DFT results

| Formula | Space group | System | Method | Result | expt. |
|---|---|---|---|---|---|
| Ga2Al3O8 | C2/m | ε_biax = -1% in the (010) plane | DFT-HSE06 | volume 9.6 Å³ per atom | - |
| ordered Cd0.75Zn0.25S | P-43m | - | SG4 | volume 23.3 Å³ per atom | - |
| ZrTiTa4Mo6 | C2/m | at 7.5 GPa | EAM (force field) | lowest zone-center optical phonon frequency (negative if imaginary) 82.21 cm^-1 | - |
| SrCaZnAs2 | Cmc21 | +0.8% biaxial strain in the (100) plane | PET-OMAD-S (machine-learned potential) | volume 24.6 Å³ per atom | - |
| YGaH6 | R-3m | -1% biaxial strain in the (0001) plane | HISS | theoretical bandgap energy 0.00 eV | - |
| Zr2VC3 | P4/mmm | on the lattice of Ta2VC3 | DFT-PBEsol | DOS near EF (about ±0.4 eV) 0.338 states/eV per atom | - |
| TiPd3 | I4/mmm | - | DFT-HSE06 | formation energy from the elements -0.74 eV atom⁻¹ | TiPd3 (P63/mmc): formation enthalpy = -260 kJ/mol, or -0.6737 eV/atom (powder, direct synthesis calorimetry) |
| ZnSb2 | Pna2_1 | - | DFT-r2SCAN | volume 31.2 Å³ per atom | - |
| K5AgO2Te | P4/mmm | - | DFT-HSE06 | formation energy from the elements -1.04 eV atom⁻¹ | - |
| Sb3AsNb4O16 | P1 | - | r²SCAN+D3(BJ) | average ε∞ 5.130; n∞ (orientational average) 2.265 | - |
| NbPt3 | I4/mmm | - | optB88-vdW | DOS near EF (about ±0.2 eV) 0.549 states/eV per atom; mean magnitude of the group velocity on the Fermi surface 4.477 10⁵ m/s | - |
| Ir2PtNiAl2 | P4mm | in the Co2PtNiAl2 lattice | r²SCAN+SOC | DOS near EF (about ±0.2 eV) 0.586 states/eV per atom | - |